Experimentally, SbNbO4 (stibiocolumbite, Pna21) has a refractive index of 2.44 (at 589 nm, middle principal value). Calculations on SbNbO4 [Cmc2_1] with r2SCAN+rVV10 yield a threshold energy for strong absorption (10 per micrometer) of 3.164 eV, a reflectance at 589 nm of 19.15 %, an optical constant n at 589 nm of 2.556, an absorption index k at 589 nm of 0.000, an optical constant n at 193 nm of 2.137 and an absorption index k at 193 nm of 1.523.

In the lab, GeS2 (amorphous) shows a refractive index of 2.2 (at 589 nm). Calculations on germanium disulfide (GeS2) [P4_2/nmc] with r2SCAN+D3(BJ) yield a threshold energy for strong absorption (10 per micrometer) of 3.728 eV, a reflectance at 589 nm of 21.60 %, an optical constant n at 589 nm of 2.734, an absorption index k at 589 nm of 0.078, an optical constant n at 193 nm of 2.256 and an absorption index k at 193 nm of 1.940.

Measurements on PbTiO3 (P4mm) find a refractive index of 2.668 (ceramic, at 633 nm, 300 K, ellipsometry). With DFT (PBEsol), we obtain for tetragonal PbTiO3 [P4mm] (remark: doubtful: it relaxed to a cell whose proportions differ from the given one's by over 8%) a threshold energy for strong absorption (10 per micrometer) of 3.103 eV, a reflectance at 589 nm of 23.89 %, an optical constant n at 589 nm of 2.912, an absorption index k at 589 nm of 0.001, an optical constant n at 193 nm of 2.560 and an absorption index k at 193 nm of 1.986.

Calculations on MnPtS4 [C2/m] with HSE06 hybrid DFT yield a threshold energy for strong absorption (10 per micrometer) of 1.190 eV, a reflectance at 589 nm of 41.89 %, an optical constant n at 589 nm of 3.687, an absorption index k at 589 nm of 1.847, an optical constant n at 193 nm of 1.533 and an absorption index k at 193 nm of 1.130.

Calculations on BaMg2Sb2 [I4/mmm] with HSE06 hybrid DFT yield a threshold energy for strong absorption (10 per micrometer) of 2.173 eV, a reflectance at 589 nm of 37.34 %, an optical constant n at 589 nm of 4.111, an absorption index k at 589 nm of 0.345, an optical constant n at 193 nm of 1.016 and an absorption index k at 193 nm of 2.075.

With HSE06 hybrid DFT, we obtain for YSeS [Pmmm] (superlattice with 1/1 periodicity) a threshold energy for strong absorption (10 per micrometer) of 3.692 eV, a reflectance at 589 nm of 21.61 %, an optical constant n at 589 nm of 2.737, an absorption index k at 589 nm of 0.044, an optical constant n at 193 nm of 2.496 and an absorption index k at 193 nm of 1.761.

With r2SCAN meta-GGA, we obtain for Ba2CPNIBr [Pm] (superlattice with 2/2 periodicity) a threshold energy for strong absorption (10 per micrometer) of 3.180 eV, a reflectance at 589 nm of 13.91 %, an optical constant n at 589 nm of 2.189, an absorption index k at 589 nm of 0.000, an optical constant n at 193 nm of 2.063 and an absorption index k at 193 nm of 0.947.

With revPBE0, we obtain for AgCuCdSnSe2S2 [C2] (superlattice with 1/1 periodicity) a threshold energy for strong absorption (10 per micrometer) of 1.921 eV, a reflectance at 589 nm of 24.88 %, an optical constant n at 589 nm of 2.875, an absorption index k at 589 nm of 0.542, an optical constant n at 193 nm of 2.337 and an absorption index k at 193 nm of 1.241.

Calculations on AgAuO2 [P2/m] (superlattice with 1/1 periodicity) with r2SCAN+D3(BJ) yield a threshold energy for strong absorption (10 per micrometer) of 0.656 eV, a reflectance at 589 nm of 37.48 %, an optical constant n at 589 nm of 3.102, an absorption index k at 589 nm of 1.738, an optical constant n at 193 nm of 1.729 and an absorption index k at 193 nm of 1.336.

When SrTiO3 (Pm-3m) is measured, the refractive index is 2.3853 (at 640 nm). With SOGGA, we obtain for cubic STO a threshold energy for strong absorption (10 per micrometer) of 2.612 eV, a reflectance at 589 nm of 23.89 %, an optical constant n at 589 nm of 2.912, an absorption index k at 589 nm of 0.021, an optical constant n at 193 nm of 1.937 and an absorption index k at 193 nm of 0.766.

With B3LYP, we obtain for CuBSeS [I212121] (1 + 1 superlattice) a threshold energy for strong absorption (10 per micrometer) of 4.102 eV, a reflectance at 589 nm of 22.32 %, an optical constant n at 589 nm of 2.791, an absorption index k at 589 nm of 0.000, an optical constant n at 193 nm of 2.385 and an absorption index k at 193 nm of 1.951.

Calculations on ScGaInAlN4 [P1] (superlattice with 2/2 periodicity) with HSE06 hybrid DFT (remark: doubtful: the cells may differ in a second way, such as a distortion that only some of them made, so their differences needn't come from the stated change) yield a threshold energy for strong absorption (10 per micrometer) of 4.337 eV.

Calculations on LaLuK2F8 [P4/mmm] (superlattice with 1/1 periodicity) with HSE06 hybrid DFT yield a threshold energy for strong absorption (10 per micrometer) of 9.681 eV, a reflectance at 589 nm of 4.000 %, an optical constant n at 589 nm of 1.500, an absorption index k at 589 nm of 0.000, an optical constant n at 193 nm of 1.588 and an absorption index k at 193 nm of 0.000.

Calculations on Pb2H2O2ClBr [P3m1] with DFT (PBEsol) yield a threshold energy for strong absorption (10 per micrometer) of 3.449 eV, a reflectance at 589 nm of 17.71 %, an optical constant n at 589 nm of 2.453, an absorption index k at 589 nm of 0.000, an optical constant n at 193 nm of 1.851 and an absorption index k at 193 nm of 1.611.

Calculations on T-yttrium niobate with HSE06 hybrid DFT yield a threshold energy for strong absorption (10 per micrometer) of 5.841 eV, a reflectance at 589 nm of 12.71 %, an optical constant n at 589 nm of 2.108, an absorption index k at 589 nm of 0.000, an optical constant n at 193 nm of 2.962 and an absorption index k at 193 nm of 0.821.

With DSH, we obtain for Al2S2Te [I41md] a threshold energy for strong absorption (10 per micrometer) of 4.261 eV, a reflectance at 589 nm of 16.06 %, an optical constant n at 589 nm of 2.337, an absorption index k at 589 nm of 0.000, an optical constant n at 193 nm of 3.101 and an absorption index k at 193 nm of 1.351.

Calculations on ordered Sn0.5Si0.5O2 [I4_1/a] with r2SCAN meta-GGA yield a threshold energy for strong absorption (10 per micrometer) of 4.450 eV, a reflectance at 589 nm of 11.13 %, an optical constant n at 589 nm of 2.002, an absorption index k at 589 nm of 0.000, an optical constant n at 193 nm of 2.005 and an absorption index k at 193 nm of 0.377.

With B3LYP, we obtain for chalcopyrite CuBS2 a threshold energy for strong absorption (10 per micrometer) of 4.466 eV, a reflectance at 589 nm of 20.92 %, an optical constant n at 589 nm of 2.686, an absorption index k at 589 nm of 0.000, an optical constant n at 193 nm of 2.742 and an absorption index k at 193 nm of 1.926.

Calculations on Cd2C3 [C2/m] with r2SCAN meta-GGA yield a threshold energy for strong absorption (10 per micrometer) of 2.720 eV, a reflectance at 589 nm of 24.44 %, an optical constant n at 589 nm of 2.941, an absorption index k at 589 nm of 0.197, an optical constant n at 193 nm of 1.728 and an absorption index k at 193 nm of 1.173.

Calculations on Tl2Ag2SeS [P2_1/m] (superlattice with 2/2 periodicity) with DFT (PBEsol) yield a threshold energy for strong absorption (10 per micrometer) of 0.971 eV, a reflectance at 589 nm of 41.91 %, an optical constant n at 589 nm of 4.011, an absorption index k at 589 nm of 1.584, an optical constant n at 193 nm of 1.376 and an absorption index k at 193 nm of 2.252.

Calculations on HfZrSSe3 [Pm] with OFR2 yield a threshold energy for strong absorption (10 per micrometer) of 1.572 eV, a reflectance at 589 nm of 48.51 %, an optical constant n at 589 nm of 4.179, an absorption index k at 589 nm of 2.376, an optical constant n at 193 nm of 1.710 and an absorption index k at 193 nm of 1.937.

Calculations on InBiV2O8 [P2/c] (superlattice with 2/2 periodicity) with r2SCAN meta-GGA yield a threshold energy for strong absorption (10 per micrometer) of 2.724 eV, a reflectance at 589 nm of 22.42 %, an optical constant n at 589 nm of 2.799, an absorption index k at 589 nm of 0.000 and an optical constant n at 193 nm of 2.512.

Calculations on cerium disulfide (CeS2) [Fm-3m] with DFT-LDA yield a threshold energy for strong absorption (10 per micrometer) of 1.004 eV, a reflectance at 589 nm of 35.43 %, an optical constant n at 589 nm of 2.965, an absorption index k at 589 nm of 1.627, an optical constant n at 193 nm of 2.580 and an absorption index k at 193 nm of 2.504.

With mBEEF, we obtain for Y2C3N6 [C2/m] a threshold energy for strong absorption (10 per micrometer) of 4.390 eV, a reflectance at 589 nm of 13.63 %, an optical constant n at 589 nm of 2.171, an absorption index k at 589 nm of 0.000, an optical constant n at 193 nm of 2.237 and an absorption index k at 193 nm of 1.416.

Calculations on BiSbNb2O8 [Cm] (superlattice with 1/1 periodicity) with r2SCAN meta-GGA yield a threshold energy for strong absorption (10 per micrometer) of 3.632 eV, a reflectance at 589 nm of 20.08 %, an optical constant n at 589 nm of 2.624, an absorption index k at 589 nm of 0.000, an optical constant n at 193 nm of 2.051 and an absorption index k at 193 nm of 1.765.

Calculations on Sr2MnZnO2SeS [P3m1] (superlattice with 2/2 periodicity) with DFT (PBEsol) (remark: doubtful: the result may have an error that comes from the set-up or the analysis) yield a threshold energy for strong absorption (10 per micrometer) of 3.199 eV.

With r2SCAN+D3(BJ), we obtain for ZnCdC2N4 [R-3m] (superlattice with 1/1 periodicity) a threshold energy for strong absorption (10 per micrometer) of 4.441 eV, a reflectance at 589 nm of 14.20 %, an optical constant n at 589 nm of 2.209, an absorption index k at 589 nm of 0.000, an optical constant n at 193 nm of 2.008 and an absorption index k at 193 nm of 1.155.

Calculations on LiNbO3-type zinc metagermanate with DFT (PBEsol) yield a threshold energy for strong absorption (10 per micrometer) of 3.566 eV, a reflectance at 589 nm of 16.04 %, an optical constant n at 589 nm of 2.336, an absorption index k at 589 nm of 0.028, an optical constant n at 193 nm of 2.301 and an absorption index k at 193 nm of 0.718.

With HSE06 hybrid DFT, we obtain for CuScS2 [I-42d] a threshold energy for strong absorption (10 per micrometer) of 3.178 eV, a reflectance at 589 nm of 20.18 %, an optical constant n at 589 nm of 2.631, an absorption index k at 589 nm of 0.000, an optical constant n at 193 nm of 2.223 and an absorption index k at 193 nm of 1.278.

With HSE06 hybrid DFT, we obtain for tetragonal BTO (remark: doubtful: two programs disagree under PBEsol) a threshold energy for strong absorption (10 per micrometer) of 4.376 eV.

In the lab, SrSiO3 (monoclinic) shows a refractive index of 1.637 (at 589 nm, larger of two listed indices). Calculations on cubic perovskite strontium metasilicate with DFT (PBEsol) yield a threshold energy for strong absorption (10 per micrometer) of 6.623 eV, a reflectance at 589 nm of 11.83 %, an optical constant n at 589 nm of 2.048, an absorption index k at 589 nm of 0.000, an optical constant n at 193 nm of 2.399 and an absorption index k at 193 nm of 0.124.

Calculations on SrCaTi2O6 [P4/mmm] (2 + 2 superlattice) with DD-r2SCANH yield a threshold energy for strong absorption (10 per micrometer) of 4.330 eV, a reflectance at 589 nm of 14.87 %, an optical constant n at 589 nm of 2.256, an absorption index k at 589 nm of 0.000, an optical constant n at 193 nm of 2.094 and an absorption index k at 193 nm of 1.622.